First-principles data

DFT-PBE predicts that neutral antisite Te on the Se sublattice (Te_Se) (3-fold site) in a sheet of ordered Bi2Te1.5Se1.5 (20 atoms/cell) (remark: doubtful) has an ionization potential of 5.61 eV.
DFT (r2SCAN) gives the (11-20) surface of wurtzite SiGe in P63mc (7.9 Å film, hydrogen-capped) an ionization potential of 4.90 eV.
hybrid DFT (HSE06) gives a sheet of Ga2TeS (remark: doubtful) an ionization potential of 5.26 eV.
DFT-PBEsol gives the (0001) facet of hexagonal diamond tin in P63/mmc, hexagonal (7.6 Å thick hydrogen-passivated film) an ionization potential of 4.58 eV.
HSE06@PBE gives a film with its surfaces parallel to the (110) planes of AlN (aluminum nitride) (thickness: approx. 11 Å) an ionization potential of 6.53 eV.
r2SCAN+D3(BJ) gives a 2D sheet of W3S4Se2 in Cm, monoclinic (2L) (remark: doubtful) an ionization potential of 4.83 eV.
revPBE gives the (100) surface of BeZnSnGeP4 in I-4 (13.5 Å film) an ionization potential of 4.75 eV.
DFT (LDA) predicts that a 2D sheet of TiCrCl6 has an ionization potential of 5.39 eV.
hybrid DFT (HSE06) predicts that the (001) surface of diamond cubic Si in Fd-3m (13.6 Å film, hydrogen-capped) has an ionization potential of 5.32 eV.
HSE06@PBE predicts that Se-site As (As_Se) in a sheet of ordered AlSe0.5S0.5 (on 1 of 9 sublattice sites) (remark: doubtful) has an ionization potential of 5.98 eV.
RPBE gives the (11-20) facet of AlB2P3 in P3m1, trigonal (3.4 Å thick film) an ionization potential of 5.40 eV.
hybrid DFT (HSE06) gives the (0 0 1) facet of ST12 germanium (7.2 Å thick hydrogen-passivated film) an ionization potential of 5.52 eV.
HSE06@PBE gives a 2D sheet of 3R-tungsten disulfide in R3m, rhombohedral (5L) (remark: doubtful) an ionization potential of 5.31 eV. When WS2 (R3m) is measured, the ionisation energy is 5.74 eV (film, 1 layer).
DFT-PBE predicts that the (0 1 0) facet of GeZrO4 in P21/m, monoclinic (7.4 Å thick film) has an ionization potential of 7.07 eV.
DFT-PBEsol predicts that the (11-20) facet of In2CS in P3m1, trigonal (3.8 Å thick film) has an ionization potential of 5.17 eV.
DFT-PBEsol predicts that the (1 1 0) facet of zinc-blende indium bismuthide (11.8 Å thick film) has an ionization potential of 4.13 eV.
r2SCAN+D4 gives the (10-11) facet of Al2S3 (aluminum sulfide) in R-3c, rhombohedral (5.0 Å thick film) an ionization potential of 6.50 eV.
r2SCAN+D4 gives the (1 1 0) facet of cubic cadmium telluride (9.4 Å thick film) an ionization potential of 5.55 eV. Experimentally, the (110) surface of CdTe (F-43m) has an ionisation energy of 5.78 eV ((110) face, photothreshold).
BLYP predicts that the (1 0 0) facet of monoclinic arsenic telluride (20.9 Å thick film) has an ionization potential of 4.42 eV.
DFT (LDA) gives the (0 1 0) facet of GeSi2N4 in P21/m, monoclinic (6.0 Å thick film) an ionization potential of 6.30 eV.
DFT-PBEsol predicts that the (11-20) facet of α-lithium aluminate (4.2 Å thick film) has an ionization potential of 5.31 eV.
DFT-PBE predicts that a 2D sheet of SnBiSbTe4 in R3m, rhombohedral (2L) (remark: doubtful) has an ionization potential of 4.83 eV.
DFT-PBEsol gives the (11-20) facet of SrCd2Sb2 in P-3m1, trigonal (7.1 Å thick film) an ionization potential of 3.99 eV.
DFT-PBEsol gives the (1 0 0) facet of ordered AlP0.5As0.5 in Pmn21, orthorhombic (7.9 Å thick film) an ionization potential of 5.59 eV.
HSE06@PBE gives a 2D sheet of Nb2SeS3Br4 in Cm, monoclinic (2L) an ionization potential of 5.82 eV.
DFT-PBEsol predicts that the (1 1 0) facet of 3C-silicon carbide in F-43m, cubic (4.6 Å thick hydrogen-passivated film) has an ionization potential of 5.23 eV.
PBE0@PBE gives the (11-20) surface of NaSbTe2 in R-3m (4.4 Å film) an ionization potential of 5.17 eV.
HSE06@PBE predicts that a 2D sheet of orthorhombic tin selenide in Pnma, orthorhombic (4L) has an ionization potential of 4.64 eV. In the lab, SnSe (orthorhombic (GeS-type, Pnma)) shows an ionisation energy of 4.92 eV ((100) face, XPS secondary cut-off).
PBE+D3(BJ) predicts that the (1 1 0) facet of ZB gallium arsenide (18.3 Å thick film) has an ionization potential of 4.85 eV. As measured, it has an ionisation energy of 5.47 eV ((110) face, 300 K, photoelectric threshold).
r2SCAN+D3(BJ)-ATM predicts that the (110) surface of KF in Fm-3m (3.8 Å film) has an ionization potential of 6.12 eV. Measurements on KF (Fm-3m) find an ionisation energy of 10.44 eV (photoelectric threshold).
HSE06@PBE predicts that a 2D sheet of HfSSe in P3m1, trigonal (3L) has an ionization potential of 6.17 eV.
DFT (LDA) gives the (11-20) facet of ordered Ga0.5Al0.5As in P3m1, trigonal (4.0 Å thick film) an ionization potential of 5.65 eV.